Calculated properties

Within PBE0, trigonal ordered Mg0.75Zn0.25O in P3m1 is found to have a theoretical band gap of 4.55 eV. Within LDA, BN in Fmm2 (+3.6% shear strain between [001] and [010]) is found to have a strain energy of -0.135 meV per atom and a shear stress τ of -0.136 GPa. Within r2SCAN+D3(BJ), ZnSiAs2 in Pna21 is found to have a relative permittivity εr (electronic contribution, averaged over directions) of 10.66 and a n∞ (orientational average) of 3.265. Measurements on ZnSiAs2 (I-42d) find an electronic permittivity of 10.308 (in the basal plane). Measurements on ZnSiAs2 (chalcopyrite, I-42d) find a refractive index of 3.19 (at 10600 nm). orthorhombic ordered In0.5Al0.5N in Pmc2_1 (-2.4% equibiaxial strain in (010)) was studied in r2SCAN-L, where its theoretical Eg^dir equals 1.567 eV. Experimentally, In0.5Al0.5N (alloy, wurtzite, P63mc) has an optical gap of 2.56 eV (film, sputtered on sapphire, degenerate n-type 10^20-10^21 cm-3, Burstein-Moss shifted). Within r2SCAN, Ta2MnVPt4 in Cmmm is found to have a magnetization M of 0.49 μ_B/atom. tetragonal Y3PdCd2 in P4/mmm was studied in PBEsol (remark: without LO-TO splitting), where its highest-frequency Γ mode without LO–TO splitting equals 167 cm^-1. VRuP in F-43m (on the lattice of VRuAs) was studied in r2SCAN, where its lowest q = 0 optical phonon frequency ν_opt (minus sign if imaginary) equals 218.6 cm^-1, its relative permittivity εr (electronic contribution, averaged over directions) equals 24.91, its n∞ (orientational average) equals 4.992 and its refractive index difference ne − no equals 0.000. L12 Pt3Pd was studied in BEEF-vdW, where its lowest q = 0 optical phonon frequency ν_opt (minus sign if imaginary) equals 114.3 cm^-1. Within r2SCAN+D3(BJ)-ATM, 8H-silicon carbide (under uniaxial strain of +3% in the [1-100] direction, other dimensions fixed) (remark: without LO-TO splitting) is found to have a highest-frequency Γ mode without LO–TO splitting of 954 cm^-1. Measurements on unstrained SiC (3-layer polytype, F-43m) find a highest zone-centre phonon of 795 cm⁻¹ (Raman). VNbCSn in P-6m2 was studied in rev-vdW-DF2, where its volume equals 14.6 Å³ per atom. Within r2SCAN, trigonal ordered Mg1.5Zn0.5GeO4 in P-3m1 (remark: doubtful) is found to have a harmonic mean of the directional hole effective masses of 1.506 mₑ. triclinic ordered Pt5Si0.5Ge0.5 in P-1 was studied in r2SCAN, where its volume equals 15.4 Å³ per atom. orthorhombic SrCaPt2Al in Imm2 was studied in PBEsol, where its theoretical band gap equals 0.00 eV. Within PBEsol, orthorhombic ZrZnInAl in Pmmm (remark: without LO-TO splitting) is found to have a highest-frequency Γ mode without LO–TO splitting of 302 cm^-1. Within HSE06, tetragonal Nb2Ni4Al3Ge3 in I4/mmm (under 10 GPa pressure) is found to have a volume of 12.7 Å³ per atom. Within PBEsol, cubic MnTiF6 (manganese hexafluorotitanate) in Fm-3m (ε_[111] = +1%, uniaxial) is found to have a maximum site-projected spin moment of 4.306 Bohr magnetons, a strain energy of 0.200 meV per atom and a uniaxial stress (+ tensile, − compressive) of 0.419 GPa. rhombohedral ordered Cd0.25Hg0.75S0.75Se0.25 in R3m was studied in Stillinger-Weber (force field), where its lowest q = 0 optical phonon frequency ν_opt (minus sign if imaginary) equals 38.04 cm^-1. Within PBEsol, tetragonal ordered LiBeP0.5As0.5 in P4mm (remark: without LO-TO splitting) is found to have a highest-frequency Γ mode without LO–TO splitting of 595 cm^-1. monoclinic K2NaAu3C6 in C2/m was studied in PBEsol, where its harmonic mean of the directional hole effective masses equals 0.742 mₑ, its Voigt–Reuss–Hill shear modulus equals 20.14 GPa, its polycrystalline Young's modulus (Hill) equals 51.89 GPa, its highest Gamma-point phonon wavenumber of the calculated cell equals 1990 cm^-1, its mixing enthalpy with respect to P4/mmm NaAuC2 and P4/mmm KAuC2 equals 11.75 meV per atom and its νH equals 0.288. orthorhombic NbAu3 in Pmmn was studied in r2SCAN-L (remark: doubtful: it includes the strain energy of another functional's geometry), where its formation energy equals -0.01 eV atom⁻¹. Within r2SCAN+SOC, tetragonal YCo2P2 in I4/mmm (-2.4% equibiaxial strain in (100)) is found to have a magnetization M of 0.31 μ_B/atom. rhombohedral ordered Na0.8K0.2H in R-3m was studied in PBEsol, where its formation energy equals -0.20 eV atom⁻¹. Within MACE-MPA-0+D3(BJ) (machine-learned potential), triclinic ordered AlSeBr0.25Cl0.25I0.5 in P1 is found to have a formation energy of -1.05 eV atom⁻¹. GeTiO4 in P2/c (on the lattice of GeSiO4) was studied in B1WC, where its theoretical band gap equals 4.14 eV. Pd3In in Pm-3m was studied in LDA, where its density of states N(E) averaged over approximately EF ± 0.2 eV equals 0.808 states/eV per atom and its average band velocity magnitude at EF equals 3.596 10⁵ m/s. Within DD-RSH-CAM, monoclinic ordered Cd0.25Hg0.25Zn0.5Te in Cm (under uniaxial strain of +2% in the [100] direction, other dimensions fixed) is found to have a theoretical Eg^dir of 1.328 eV. Within LDA, chalcopyrite MgSnP2 is found to have a formation energy of -0.31 eV atom⁻¹. Within r2SCAN, tetragonal Y3ZnCu2 in P4/mmm is found to have a resistivity ρ at 300 K of 34.1 micro-ohm cm. tetragonal ordered Al0.25Sc0.25In0.5N in I4/mmm (under 8 GPa pressure) was studied in r2SCAN, where its volume equals 11.0 Å³ per atom. RbNa5H6 in P-62m was studied in HSE06, where its theoretical band gap equals 3.27 eV. Within PET-MAD-S 1.6 (machine-learned potential), cubic BaSrAuSb in F-43m is found to have a speed of sound (longitudinal, polycrystalline) of 2.943 km s⁻¹, a speed of sound (shear waves, polycrystal) of 1.593 km s⁻¹ and an elastic-constant Debye temperature TD of 165.3 K. Within r2SCAN, BaSb2As2O11 in R-3m is found to have a formation energy of -1.64 eV atom⁻¹.